First-principles data

B3LYP gives A15 SnV3 a calculated least direct gap of 0.73 eV.
revTPSS predicts that MnGeP2 (I-42d) has a calculated least direct gap of 0.83 eV.
G0W0 from r2SCAN gives tetragonal ZrSiO4 (zirconium silicate) (I41/amd) (on the r2SCAN structure) a calculated least direct gap of 7.59 eV.
As measured, Bi2O3 (β, tetragonal, P-421c) has a band gap of 2.58 eV. QSGW with the vertex predicts that α-Bi2O3 (P21/c) (on the r2SCAN structure) has a calculated least direct gap of 4.28 eV.
As measured, CuBaSeF (P4/nmm) has a band gap of 3.0 eV (optical measurement). r2SCANh gives tetragonal CuBaSeF (P4/nmm) a calculated least direct gap of 2.44 eV.
LAK predicts that PbFCl-type lanthanum oxychloride has a calculated least direct gap of 4.73 eV.
LAK predicts that triclinic NbBr5 (niobium pentabromide) (P-1) (on the r2SCAN+rVV10 structure) has a calculated least direct gap of 1.92 eV.
In the lab, BiSI (Pnma) shows a smallest direct gap of 1.63 eV (room-temperature photoluminescence peak). LC-ωPBE predicts that demicheleite-(I) (BiSI) (Pnma) (on the r2SCAN+rVV10 structure) has a calculated least direct gap of 6.89 eV.
Experiment gives SnGa4Se7 (Pc) a band gap of 2.55 eV (monoclinic, single crystal). G0W0 from HSE06 gives monoclinic SnGa4Se7 (Pc) (on the r2SCAN+rVV10 structure) a calculated least direct gap of 3.26 eV.
In the lab, InCsCl3 (I4/m) shows an optical gap of 3.0 eV (charge-ordered distorted double perovskite, 300 K, optical absorbance). hybrid DFT (HSE06) predicts that tetragonal InCsCl3 (I4/m) (on the r2SCAN+rVV10 structure) has a calculated least direct gap of 2.69 eV.
B3LYP predicts that hexagonal V6BaO11 (P63/mmc) has a calculated least direct gap of 1.95 eV.
HISS predicts that K3B6O10Cl (R3m) (on the r2SCAN structure) has a calculated least direct gap of 7.68 eV.
Experiment gives ZnS (F-43m) a band gap of 3.6 eV (sphalerite, at Γ). revPBE+D3 gives zinc-blende ZnS a calculated least direct gap of 2.36 eV.
Measurements on AgInTe2 (I-42d) find a smallest direct gap of 1.12 eV (300 K, absorption). hybrid DFT (HSE06) gives chalcopyrite silver indium telluride (on the r2SCAN+rVV10 structure) a calculated least direct gap of 0.99 eV.
hybrid DFT (HSE06) predicts that double perovskite TaAlCa2O6 has a calculated least direct gap of 6.00 eV.
In experiments on BiKSe2 (alloy, Fm-3m), the band gap is 0.84 eV (diffuse reflectance). TASK predicts that β-BiKSe2 (on the r2SCAN+rVV10 structure) has a calculated least direct gap of 2.49 eV.